titanium niobium nitride (Ti4NbN5) (I4/m, no. 87), (001)-plane biaxial strain: +3% by DFT-PBE => atomic volume 10.3 Å³/atom
Be3 Mg1 S2 Se2 (R3m, no. 160) by DFT-PBEsol => volumetric mass density 3.247 g/cm^3, mean NN distance 2.175 Å, cell length a 3.634 Å, cell length c 36.67 Å, average of the 4 shortest interatomic distances from the Mg site 2.471 Å
Al2 O5 Si1 (Cmcm, no. 63) by DFT-PBE (remark: doubtful: it includes the strain energy of another functional's geometry) => energy difference ΔE with respect to the P-1 phase 85.39 meV per atom
body-centered cubic vanadium by PET-OMAD-S (machine-learned potential) => atomic volume 12.9 Å³/atom [experimental value: volume 13.83 Å³/atom (298 K, diffraction)]